| Formula | Space group | System | Method | Remark | Result | observed |
|---|---|---|---|---|---|---|
| PbB2CGe | Ima2 | - | r2SCAN meta-GGA | - | DOS near EF (about ±0.2 eV) 0.151 states/eV per atom | - |
| Pt4Pd2GeSi2 | Immm | +3% uniaxial strain along [010], other dimensions held | GGA-PBEsol | - | DOS near EF (about ±0.2 eV) 0.331 states/eV per atom; strain energy per atom 11.60 meV atom⁻¹; uniaxial stress (tension positive) 7.752 GPa | - |
| rutile SnO₂ | P4₂/mnm, #136 | under 8 GPa | BLYP+D3 | - | electron effective mass m* 0.14 m_e | SnO2 (P42/mnm) at ambient pressure: electron mass = 0.3 m_e (density-of-states) |
| ordered Cd₀.₅Hg₀.₅Te | P-6m2, #187 | under 2 GPa | RPBE | doubtful | DOS near EF (about ±0.2 eV) 0.235 states/eV per atom | - |
| ordered HfSn₀.₅Si₀.₅O₄ | Pm, #6 | - | GGA-PBEsol | - | a 4.630 Å; cell length b 3.101 Å; c lattice constant 9.335 Å; theoretical density 7.829 g/cm³; average nearest-neighbor distance 1.946 Å; cell angle beta (conventional cell) 91.13 deg | - |
| SnGeCO | P3m1, #156 | - | RPBE | doubtful | DOS near EF (about ±0.2 eV) 0.067 states/eV per atom | - |
| Pb2HfTiO6 | P4mm | started as Cm | GGA-PBE | - | computed minimum vertical band gap 2.854 eV | - |
| CuCl | P4/nmm, #129 | - | optB88-vdW | - | lowest q = 0 optical phonon frequency ν_opt (minus sign if imaginary) 47.29 cm^-1 | - |
| Hf₂CaSnO₆ | Amm2, #38 | - | DFT-LDA | without LO-TO splitting | ω_max(Γ) 821 cm^-1 | - |
| Ru₂Mg | Fd-3m, #227 | - | SevenNet-0 (machine-learned potential) | - | ΔHf 0.03 eV atom⁻¹ | - |
| CdB₂ZrO₆ | R-3, #148 | - | MACE-MPA-0 (machine-learned potential) | - | ΔHf -2.62 eV atom⁻¹ | - |
| defect chalcopyrite HgGa2Se4 | I-4 | -2% biaxial strain in the (001) plane | r2SCAN meta-GGA | - | electron effective mass m* 0.14 m_e | - |
| ordered Si₀.₅Ge₀.₅ | Cm, #8 | - | GGA-PBE | doubtful: the gap is so narrow that the bands may be crossed or inverted | computed band-gap energy 0.12 eV | Si0.5Ge0.5 (alloy, amorphous): optical gap = 1.45 eV (film, hydrogenated a-Si,Ge:H, about 50 at.% Ge, glow discharge, Tauc plot) |
| C40 MoSi₂ | - | under biaxial strain of +2% in the (0001) plane | HSEsol | - | computed band-gap energy 0.54 eV | - |
| zinc-blende AlN | - | under 3 GPa | r2SCAN meta-GGA | - | electron effective mass m* 0.37 m_e | - |
| Ti₂ZrNbO₈ | P-4m2, #115 | - | GGA-PBEsol | - | magnetic moment 0.07 μ_B/atom | - |
| ordered CoS₀.₅Se₀.₅ | P4mm, #99 | - | DFT-LDA | - | cell volume per atom 15.6 Å³ per atom | - |
| NiMgAsCl | P-6m2, #187 | - | GGA-PBEsol | - | theoretical density 3.902 g/cm³; average nearest-neighbor distance 2.469 Å; a 4.387 Å; c lattice constant 4.938 Å; average distance from the Ni site to its first coordination shell 2.469 Å | - |
| NbHf₃O₈ | P-4m2, #115 | - | PW91 | doubtful: the average over energy may be far from the value at the Fermi level itself, and can even change the other way | DOS near EF (about ±0.4 eV) 0.259 states/eV per atom | - |
| SnZnCdO₄ | Pmma, #51 | - | r2SCAN meta-GGA | - | bulk elastic modulus 153 GPa | - |
| ZnEu₂Ge₂O₇ | P-42₁m, #113 | - | PBE+U | - | ΔHf -2.56 eV atom⁻¹ | - |
| NbHfB₄ | P6/mmm, #191 | - | DFT-LDA | - | DOS near EF (about ±0.2 eV) 0.221 states/eV per atom | - |
| zinc-blende HgSe | F-43m, #216 | under biaxial strain of +4.5% in the (001) plane | GGA-PBEsol | - | strain energy per atom 12.61 meV atom⁻¹; mean in-plane stress (negative in compression) 1.550 GPa | - |
| PtGe₃Se₃Te | P4/mmm, #123 | +2% strain applied along the [110] axis | PET-OMAD-S (machine-learned potential) | - | cell volume per atom 21.0 Å³ per atom | - |
| RuScBa₂O₆ | Fm-3m, #225 | - | GGA-PBEsol | doubtful: the smearing may have much effect on the result | highest spin magnetic moment among all atomic sites 1.707 μB | ordered moment = 2.04 μB (for Ru, 3 K, neutron powder diffraction) |
| GaZnAg₂Li₄ | R3m, #160 | - | GGA-PBEsol | - | cell volume per atom 14.8 Å³ per atom | - |
| PX-phase TiPbO₃ | - | - | GGA-PBEsol | - | electron effective mass m* 1.03 m_e | - |
| Mg₆S₅Se | P3m1, #156 | - | WC | - | computed band-gap energy 2.63 eV | - |
| MnPSe₃ | R-3, #148 | - | rev-vdW-DF2 | not the ground state | cell volume per atom 22.6 Å³ per atom | - |
| Ti₂Hf₂CN₃ | R-3m, #166 | - | PET-MAD-S 1.6 (machine-learned potential) | - | ΔHf -1.76 eV atom⁻¹ | - |
| rutile MgF₂ | - | under 5 GPa | r2SCAN meta-GGA | - | cell volume per atom 10.3 Å³ per atom | MgF2 (P42/mnm) at ambient pressure: volume = 10.87 Å³/atom (diffraction) |
| SnSi5C2 | Cm | +1.5% biaxial strain in the (001) plane | r2SCAN meta-GGA | - | DOS near EF (about ±0.2 eV) 0.047 states/eV per atom; strain energy per atom 5.484 meV atom⁻¹; mean in-plane stress (negative in compression) 3.574 GPa | - |